Calculated properties

Task: estimate the HSEsol result for LaYSi₂O₇ (C2, No. 5) (on the lattice of YLuSi2O7).
Answer: computed band-gap energy 6.61 eV

Task: estimate the PBE result for BiTb₂O₂ (I4/mmm, No. 139) (-3% biaxial strain in the (100) plane).
Answer: computed band-gap energy 0.00 eV

Measurements on ZnS (P63mc) find a band gap of 3.91 eV (2H, 2 K, gap at Gamma).
Q: What does RPBE+U give for hexagonal ZnS?
A: The computed band-gap energy is 2.73 eV.

Experimentally, unstrained FeGe2 (I4/mcm) has a band gap of 0 eV (metallic, no gap).
Task: estimate the PBEsol result for FeGe₂ (Fmmm, No. 69) (+2% biaxial strain in the (110) plane).
Answer: computed band-gap energy 0.00 eV